Calculated properties

crystal & symmetry & case & method & remark & result & observed \\
\hline
chalcopyrite MgSnSb₂ & - & - & the study of doping limits (r2SCAN, against HSE06's band edges) & - & upper limit of the Fermi level under n-type doping, measured down from the CBM -0.08 eV; VBM-referenced Fermi energy at the hole-doping limit 0.17 eV & - \\
V6Si5 & Ibam & (110) surface & DFT-PBEsol & - & electron work function 4.87 eV & - \\
Co4 Nd1 Sn6 & I4̄2m, no. 121 & - & r2SCAN+rVV10 & 4f moments left out & maximum local magnetic moment 0.58 μB; spontaneous magnetization 0.11 T; abs(P(EF)) 15 %; energy gain of the FM state over the most stable alternative spin configuration 11 meV per magnetic atom & - \\
Ni1 S4 Y5 & C2/m, no. 12 & - & r2SCAN+rVV10 & - & rigidity modulus 51 GPa; elastic modulus 129 GPa & - \\
(110) FeSi-type RuGe surface & - & - & the study of adsorption in HSE06+D4 (starting from r2SCAN+rVV10's structures) & - & adsorption energy of oxygen from HSE06 with the D4 dispersion correction -0.02 eV; adsorption energy of sulfur from HSE06 with the D4 dispersion correction -2.45 eV; HSE06+D4 adsorption energy difference (O minus S) 2.431 eV & - \\
MgIn2GeO6 & R3 & - & DFT (r2SCAN) & - & incompressibility 165 GPa & - \\
Ac1 Zn1 & Pm3̄m, no. 221 & - & DFT (r2SCAN) & - & volumetric mass density 8.17 g/cc; formation energy with respect to competing phases -12 meV atom⁻¹; cohesive energy of the solid 2.77 eV atom⁻¹; N(EF) 0.83 per eV per atom & - \\
(041) B4 Sc1 W1 surface & Pbam, no. 55 & - & DFT (r2SCAN) & - & surface energy σ 2.38 J/m^2 & - \\
(001) ordered Mg₀.₂Cd₀.₈O surface & I4/m, no. 87 & - & DFT (r2SCAN) & - & surface energy σ 0.78 J/m^2 & - \\
Ge2TeSe & Pm & - & r2SCAN+rVV10 & - & incompressibility 38 GPa & Ge2TeSe (alloy, R3m): bulk modulus = 43 GPa (synchrotron powder XRD in a diamond anvil cell) \\
Be5Te3Se2 & I-4m2 & - & r2SCAN+rVV10 & - & net magnetization 0.00 μB/atom & - \\
(100) Ba1 S4 Y2 surface & Pnma, no. 62 & - & DFT (r2SCAN) & - & ionisation energy 4.76 eV & - \\
scotlandite (lead(II) sulfite) & - & - & hybrid DFT (HSE06) & - & mean atomic volume 15.0 A^3/atom & volume = 14.77 Å³/atom (diffraction) \\
In1 N2 Y3 & P6₃/mmc, no. 194 & - & r2SCAN+rVV10 & - & heat of formation -1.52 eV atom⁻¹ & - \\
crednerite CuMnO₂ & - & - & DFT (r2SCAN) & - & mean atomic volume 11.4 A^3/atom & volume = 11.38 Å³/atom (diffraction) \\
Pb2Lu2O7 & Fd-3m & start: r²SCAN & G₀W₀@r2SCAN & - & minimum over k of Ec(k) − Ev(k) in r2SCAN-based G0W0 2.47 eV; offset of the smallest direct gap above the band gap in G0W0 starting from r2SCAN 0.00 eV & - \\
Cs16Ag7Nd8SnBr48 & Fm-3m & - & HSEsol & 4f levels left out & calculated band gap 0.00 eV & - \\
Ge3 La4 & I4̄3d, no. 220 & spin-unpolarized & DFT (r2SCAN) & - & volumetric mass density 6.18 g/cc; cohesive energy of the solid 4.88 eV atom⁻¹; N(EF) 0.025 per eV per atom & - \\
YCu2O4 & C2/c & (001) surface & DFT (r2SCAN) & - & surface energy σ 1.66 J/m^2 & - \\
(010) Mo1 Nb1 O4 surface & Cmmm, no. 65 & - & band alignment (HSE06, as a correction to r2SCAN+U+rVV10) & - & E_CBM − E_CBM(GaAs) for the most stable facet in HSE06 -0.50 eV; HSE06 hole injection barrier from GaAs at the lowest-energy surface -0.08 eV; HSE06 limiting barrier height for carriers from GaAs -0.50 eV & - \\
pyrochlore Pt₂In₂O₇ & - & - & DFT (r2SCAN) & - & net magnetization 0.00 μB/atom & - \\
Cd1 Co16 Ge7 O32 & P4̄3m, no. 215 & - & r2SCAN+U & the magnetic order is undecided & maximum local magnetic moment 2.66 μB; spontaneous magnetization 0.55 T; abs(P(EF)) 100 %; energy gain of the FM state over the most stable alternative spin configuration -11 meV per magnetic atom & - \\
Sc2TiPt3 & P4/mmm & - & DFT (r2SCAN) & - & incompressibility 157 GPa & - \\
(100) Bi1 N1 Zr3 surface & Pm3̄m, no. 221 & - & DFT (r2SCAN) & - & surface energy σ 0.84 J/m^2 & - \\